Measurements on FeTiO3 (R-3) find a volume of 10.53 Å³/atom (diffraction). Calculations on iron(II) titanate (Cc) with r²SCAN+U yield an atomic volume of 10.5 A^3/atom. Calculations on PdP4S5 (P21/m) with r²SCAN+rVV10 yield an atomic volume of 23.0 A^3/atom. Calculations on CaY2C6 (I4/mmm) with GGA-PBEsol yield a formation enthalpy of -0.12 eV/atom. Calculations on CsLuTe2 (R-3m) with r2SCAN meta-GGA yield an atomic volume of 38.4 A^3/atom. With Boltzmann equation in PET-OMAD, on a structure that the potential relaxed and DFT didn't, we obtain for marcasite-type osmium diantimonide (temperature: 300) an average phonon thermal conductivity at 300 K from Boltzmann transport with an ML potential of 18.44 W/m·K, a lattice contribution to the thermal conductivity at 300 K, maximum over all directions (Boltzmann transport, machine-learnt potential) of 21.10 W/m·K, a phonon thermal conductivity κ_ph in the direction where it is lowest, from the Boltzmann equation with an ML potential at 300 K of 15.96 W/m·K, a ratio of largest to smallest principal lattice thermal conductivity at 300 K from the phonon Boltzmann equation with a machine-learnt potential of 1.32, an average isotopically pure lattice thermal conductivity at 300 K (BTE, machine-learning potential) of 18.78 W/m·K and a mode-averaged relative phonon linewidth ⟨Γ/ω⟩ (MLFF + BTE, 300 K) of 0.3 %. Calculations on Hf4CN3 (Pm-3m) with PBEsol with the coupling to phonons yield an electronic specific heat coefficient γ of 7.79 mJ/(mol K²). Calculations on BaHoNi2O5 (P4/mmm) with r2SCAN meta-GGA (remark: 4f moments left out) yield a net magnetization of 0.00 μB/atom. Calculations on KBi(CO3)2 (R-3) with r2SCAN meta-GGA yield a ρ of 4.14 g/cm3, a decomposition energy (negative if stable) of 5 meV atom⁻¹ and a cohesive energy E_c of 5.13 eV/atom. With r²SCAN+rVV10, we obtain for HgInTeCl3 (P2_1/m) a lowest zone-centre optical mode frequency of 28 cm^-1 and an ω_max(Γ) with LO–TO splitting of 291 cm^-1. Calculations on YIrC (P4_2/mmc) with r²SCAN+rVV10 yield an atomic volume of 16.3 A^3/atom. With r²SCAN with the coupling to phonons, we obtain for LiYRh4 (F-43m) an electronic heat capacity coefficient γ_el (r2SCAN functional) of 43.79 mJ/(mol K²). Calculations on Mg2Zn2Si5P7 (P2) with r2SCAN meta-GGA yield a formation enthalpy of -0.33 eV/atom. With Boltzmann equation in PET-MAD, on a structure that the potential relaxed and DFT didn't, we obtain for potassium monophosphide (P2_12_12_1) (temperature: 300) a κ_C/(κ_P + κ_C) at 300 K (phonon BTE, ML potential) of 18 %, a Γ_4ph/Γ_total of heat-carrying modes (300 K, BTE, ML potential) of 9 % and a phonon mean free path at 50% cumulative lattice thermal conductivity at 300 K (BTE, machine-learning potential) of 7.4 nm. Calculations on Cu2TlGa5 (P4/nmm) with isotropic Eliashberg theory in r²SCAN yield a superconducting transition temperature from isotropic Eliashberg theory of 2.5 K. Calculations on CsSiI3 (R3m) with GGA-PBE yield a formation enthalpy of -0.72 eV/atom. With r2SCAN meta-GGA, we obtain for Rh2ZnAl (Fm-3m) a r2SCAN electron-phonon resistivity at 300 K in the lowest-resistivity direction of 3.16 μΩ cm, a r2SCAN electrical resistivity anisotropy ratio (max/min) of 1, a phonon-limited resistivity at 77 K from the Ziman formula (r2SCAN) of 0.43 μΩ cm, a r2SCAN phonon-limited TCR at 300 K of 0.37 % per K, an electron transport lifetime τ_tr at 300 K (Drude model, r2SCAN) of 40.3 fs and an unscreened plasma frequency ω_p from the r²SCAN functional of 6.20 eV.